* baddeleyite-type HfO2: PBE cell volume per atom 12 Å³/atom; vs lab value: volume = 11.53 Å³/atom (diffraction)
* BCoMnO4 (P2_1/c): PBE+U cell volume per atom 10 Å³/atom
* MgS3Se2Zn4 (R3m): PBEsol cell volume per atom 21 Å³/atom
* C2NbSi (R3m): PET-MAD-S 1.6 (machine-learned potential) cell volume per atom 12 Å³/atom
* Ge2Si2Sn (Cm), -1% biaxial strain parallel to (100): GFN1-xTB (tight binding) cell volume per atom 24 Å³/atom
* 2H-GeSi, -2.4% uniaxial deformation along [0001]: LDA cell volume per atom 20 Å³/atom
* BaCaHf2O6 (P4/mmm): PBEsol cell volume per atom 14 Å³/atom
* O2Si (C2/c): non-SCC DFTB (tight binding) cell volume per atom 14 Å³/atom; vs lab value: volume = 17.22 Å³/atom (diffraction)